Simulation summary

crystal, space group, case, theory, remark, result, measured
CaAgP, P6_3/mmc, -, DFT-LDA, doubtful: the gap is so narrow that the bands may be crossed or inverted, calculated band gap 0.07 eV, -
CuAlSeS, Cm, -, SevenNet-0 (machine-learned potential), -, formation energy -0.64 eV per atom, -
Mg2NiIr, Fm-3m, -, DFT-LDA, -, formation energy -0.21 eV per atom, -
InGaAl4N3P3, Cm, -1.5% uniaxial strain along [100], GGA-PBEsol, -, E(ε) − E(0) 1.711 meV per atom; stress along the uniaxial loading direction (positive for tension) -2.300 GPa, -
K2PdSe2, Immm, cell parameters taken from K2PdS2, GGA-PBEsol, -, mean distance to the closest neighbouring atom 2.739 Å; mean Se-site bond distance (CN = 2) 2.438 Å, -
Zr3Ge3Ta2C2, Fmmm, -, HSE06 hybrid DFT, -, V/N 16.5 Å^3/atom, -
Co2P2SeS, P2_1, -, HSEsol, -, calculated band gap 1.84 eV, -
Ta2Mo, P4/mmm, -, r2SCAN meta-GGA, -, electrical resistivity at 300 K 12.2 uOhm cm, -
3R-NbS2, R3m, -, HSE06+D3(BJ), without LO-TO splitting, highest-frequency Γ mode without LO–TO splitting 411 cm^-1, "highest zone-centre phonon 450 cm⁻¹ (3-layer polytype, Raman spectroscopy)"
ferroelectric lithium tantalate, -, under biaxial strain of -1.6% in the (10-10) plane, SCAN0, -, "calculated direct gap E_g,dir 6.480 eV", unstrained LiTaO3 (R3c): smallest direct gap 4.9 eV (298 K)
B4SbAs3, P-43m, -, GGA-PBEsol, -, highest Gamma-point phonon wavenumber of the calculated cell 737.9 cm^-1; energy relative to the composition-weighted average of BAs and BSb in their F-43m forms 50.19 meV per atom, -
ScCu2YO4, P-3m1, -, GGA-PBEsol, -, modulus of rigidity (Hill average) 38.26 GPa; Hill-averaged Young's modulus 104.9 GPa; single-crystal elastic constant C11 193.8 GPa; single-crystal elastic constant C12 72.84 GPa; single-crystal elastic constant C13 102.7 GPa, -
Mg3ZnSe2Te2, Amm2, -, r2SCAN meta-GGA, -, V/N 28.8 Å^3/atom, -
TiSi2C3, P63mc, -, SOGGA11, -, calculated band gap 1.22 eV, -
LuTaO4 (lutetium tantalate), C2/m, -, r2SCAN meta-GGA, -, V/N 14.7 Å^3/atom, LuTaO4 (P2/c): volume 11.92 Å³/atom (diffraction)
In2GaN3, P-3m1, under 5 GPa, GLLB-SC, -, "calculated direct gap E_g,dir 1.428 eV", -